GaTeI in P3m1, trigonal by r2SCAN+D4 -> atomic volume 35.2 Å³ per atom
Rh3Pt2Ge in P3m1, trigonal by r2SCAN+rVV10 -> formation enthalpy -0.16 eV per atom
TeO2 in P21/c, monoclinic by r2SCAN meta-GGA -> atomic volume 15.9 Å³ per atom [observed: TeO2 (P41212): volume = 14.70 Å³/atom (diffraction)]
ZrMnSi in P4/nmm, tetragonal by r2SCAN meta-GGA -> atomic volume 16.2 Å³ per atom
BaAgSF in P4/nmm, tetragonal by r2SCAN+rVV10 -> incompressibility 62 GPa
ScGaTe3 in R3m, (0001) surface by r2SCAN+rVV10 (remark: may be polar) -> surface energy 0.20 J/m2
ZrZn2Al in P4/mmm, tetragonal by DFT (PBEsol) -> elastic shear modulus 76 GPa, E 186 GPa
Ba3(CN2)2Te in Pnnm, orthorhombic by HSE06 hybrid DFT -> formation enthalpy -1.03 eV per atom
Cs2In2As in I4/mmm, tetragonal by r2SCAN+rVV10 -> calculated Eg 0.00 eV
(001) Mn3Ta8S16 surface in Pmna, orthorhombic by r2SCAN+rVV10 -> surface energy 0.88 J/m2
Sc2TaC2N in P-3m1, trigonal by r2SCAN meta-GGA -> calculated Eg 0.00 eV
Na2Ga4Th4N5 in P-3m1, trigonal by r2SCAN+rVV10 -> atomic volume 20.2 Å³ per atom